First-principles data

r2SCAN run on ordered LiSe₀.₇₅S₀.₂₅ [P3m1], shear strain of +5.4% between the [0001] and [112̄0] directions finished: minimum optical phonon frequency ω_min at the Γ point (imaginary modes negative) = 13.49 cm⁻¹
PBEsol run on LiCa₂BiO [P4/mmm] finished: minimum optical phonon frequency ω_min at the Γ point (imaginary modes negative) = 106.1 cm⁻¹
HSE06 run on Ca₃Mg₂Cu₂P₄ [P3̄m1] finished: ΔEf = -1.01 eV atom⁻¹
HSE06 run on ZnGaAlS₂O₂ [C2], (001)-plane biaxial strain: +2% finished: minimum optical phonon frequency ω_min at the Γ point (imaginary modes negative) = 99.15 cm⁻¹
HISS run on YCu₅Te [P4/mmm], lattice fixed to that of YPd₅Te finished: near-Fermi-level density of states (DOS, window half-width ≈ 0.2 eV) = 0.381 states/eV per atom
PBEsol run on NdCoSi₃ [I4mm] (remark: without LO-TO splitting) finished: maximum zone-center phonon frequency (no LO-TO splitting) = 406 cm⁻¹
r2SCAN0 run on Pb₄CdSe₂Te₃ [R3m] finished: calculated smallest valence-to-conduction band gap at the same k-point = 1.625 eV
DD-RSH-CAM run on SrZnO₂ [Pnma] finished: calculated bandgap = 5.41 eV [experimental value: SrZnO2 (Pnma): band gap 3.95 eV (nanostructure, optical absorption edge)]
r2SCAN run on SrZrO3 [R-3c] finished: volume per atom = 14.0 Å3/atom [experimental value: SrZrO3 (Pnma): volume 13.79 Å³/atom (diffraction)]
HSE06 run on AgNi₂AlO₄ [I4̄2m] (remark: doubtful: the run may have ended in a false, metastable or unconverged electronic or spin state) finished: calculated bandgap = 0.00 eV
rVV10 run on SrCdAsI [R3̄m] finished: ΔEf = -1.15 eV atom⁻¹
r2SCAN run on PtZn2 [I4/mmm], on the lattice of PtAu2 finished: mean nearest-neighbour distance = 2.704 angstrom, average of the 12 shortest interatomic distances from the Zn site = 2.936 angstrom
r2SCAN+SOC run on ScPtSn [F-43m] finished: near-Fermi-level density of states (DOS, window half-width ≈ 0.2 eV) = 0.797 states/eV per atom, average vF = 3.626 10⁵ m/s
PBEsol run on Mg₃Ir₂PtIn₃ [P6̄2m] finished: near-Fermi-level density of states (DOS, window half-width ≈ 0.2 eV) = 0.442 states/eV per atom, VRH shear modulus G = 46.62 GPa, isotropic Young's modulus in the Voigt–Reuss–Hill (VRH) scheme = 123.6 GPa, elastic stiffness c11 = 200.6 GPa, elastic stiffness c12 = 99.23 GPa, elastic stiffness c13 = 86.41 GPa
r2SCAN run on Rb2MgICl3 [Immm] finished: ⟨ε∞⟩ = 2.582, n∞ (orientational average) = 1.607
rSCAN run on Sr₂In [I4/mmm] finished: ΔEf = -0.39 eV atom⁻¹